Calculated properties

formula, space group, system, method, remark, maximum zone-center phonon frequency (no LO-TO splitting) [1/cm], measured
orthorhombic TiRh5, Cmmm, at p = 10 GPa, PBEsol, without LO-TO splitting, 281, -
KCdSbCl6, P312, "-3% biaxial strain in the (0001) plane, other dimensions held", SevenNet-0+D3(BJ) (machine-learned potential), without LO-TO splitting, 260, -
tetragonal MgTaRh2, I4/mmm, -, PBEsol, without LO-TO splitting, 330, -
orthorhombic RbAuH2I4, I222, with the lattice vectors of RbAgH2I4, MACE-MPA-0 (machine-learned potential), without LO-TO splitting, 859, -
rhombohedral Sc2PC, R-3m, -, PBEsol, without LO-TO splitting, 532, -
tetragonal Sr2AgAu4Sb3, P-4m2, with the lattice vectors of Ba2AgAu4Sb3, r2SCAN, without LO-TO splitting, 163, -
cuprite Cu2O, -, -, rigid-ion Morse (force field), without LO-TO splitting, 706, "highest zone-centre phonon = 605 cm⁻¹ (cuprite, single crystal, infrared reflectance with Kramers-Kronig transformation)"
Mg2CuAlSe4, I-42m, "+3% biaxial strain in the (100) plane, other dimensions held", PBEsol, without LO-TO splitting, 323, -